GaN, biaxially strained by +2.4% in the (11-20) plane
functional: DFT-PBE
volume per atom: 12.6 Å^3/atom
measured: unstrained GaN (P63mc): volume 11.52 Å³/atom (diffraction)

GeBiSb3Te7 (space group P3m1), -4.5% biaxial strain in the (11-20) plane
functional: rev-vdW-DF2
volume per atom: 30.1 Å^3/atom

frohbergite (FeTe2)
functional: DFT-PBE
volume per atom: 22.0 Å^3/atom
measured: volume 21.44 Å³/atom (diffraction)

monoclinic PdNi3Si4 (space group Pm, No. 6)
functional: GFN1-xTB (tight binding)
remark: doubtful: it relaxed to a cell whose proportions differ from the given one's by over 8%
volume per atom: 14.4 Å^3/atom

monoclinic In4Ga3N3Sb4 (space group Cm, No. 8), at a pressure of 1.5 GPa
functional: DFT-PBEsol
volume per atom: 22.0 Å^3/atom

monoclinic PdCo3Si4 (space group Pm, No. 6)
functional: GFN1-xTB (tight binding)
volume per atom: 13.2 Å^3/atom

tetragonal Sm2Mn10Ir (space group I4/mmm, No. 139)
functional: DFT-PBE
volume per atom: 16.1 Å^3/atom

monoclinic Mo3ReS7Te (space group Cm, No. 8), biaxially strained by +1.5% in the (100) plane
functional: PBE+D3(BJ)
volume per atom: 18.3 Å^3/atom

rhombohedral Ag3BiSe3 (space group R3c, No. 161)
functional: PET-OMat-S+D3(BJ) (machine-learned potential)
volume per atom: 23.1 Å^3/atom

demicheleite-(Cl) (BiSCl), biaxially strained by +1.5% in the (001) plane
functional: DFT (LDA)
volume per atom: 23.8 Å^3/atom
measured: unstrained BiSCl (Pnma): volume 25.79 Å³/atom (diffraction)

W2MoO9 (space group Cmmm), +0.8% biaxial strain in the (001) plane
functional: PW91
volume per atom: 15.6 Å^3/atom

monoclinic FeTi2S4 (space group C2/m, No. 12), biaxially strained by +2% in the (001) plane
functional: DFT (LDA)
volume per atom: 14.7 Å^3/atom

tetragonal ordered InP0.5As0.5 (space group P-4m2, No. 115)
functional: PBE+D3(BJ)
volume per atom: 27.0 Å^3/atom

hexagonal ordered Cd0.5Zn0.5S (space group P6_3mc, No. 186)
functional: Stillinger-Weber (force field)
volume per atom: 22.2 Å^3/atom

rock-salt LaTe (space group Fm-3m), +0.75% biaxial strain in the (110) plane
functional: PET-OMat-S (machine-learned potential)
volume per atom: 34.3 Å^3/atom
measured: unstrained LaTe (Fm-3m): volume 33.22 Å³/atom (diffraction)

tetragonal ordered In0.5Ga0.5N (space group P-4m2, No. 115), under uniaxial strain of -2% in the [100] direction
functional: DFT-PBE
volume per atom: 13.7 Å^3/atom

nickeline (NiAs) (space group P63/mmc)
functional: MACE-MPA-0 (machine-learned potential)
volume per atom: 14.6 Å^3/atom
measured: volume 14.07 Å³/atom (diffraction)

trigonal BeZnSe2 (space group P3m1, No. 156)
functional: optB88-vdW
volume per atom: 20.5 Å^3/atom

HfSc3N4 (space group Pm-3m)
functional: DFT-PBE
volume per atom: 11.5 Å^3/atom

monoclinic Ga6P3AsSb2 (space group Pm, No. 6)
functional: DFT-PBEsol
volume per atom: 23.2 Å^3/atom

Al4PNS3 (space group P-6m2)
functional: DFT-r2SCAN
volume per atom: 16.8 Å^3/atom

Pb4TeSe3 (space group Pm-3m), -3.6% uniaxial strain along [111]
functional: GFN1-xTB (tight binding)
volume per atom: 27.0 Å^3/atom

monoclinic ordered Si0.5Ge0.5 (space group C2/c, No. 15)
functional: PET-MAD-S 1.6 (machine-learned potential)
volume per atom: 21.4 Å^3/atom

hexagonal KNbNCl (space group P-6m2, No. 187)
functional: MACE-MPA-0 (machine-learned potential)
volume per atom: 16.7 Å^3/atom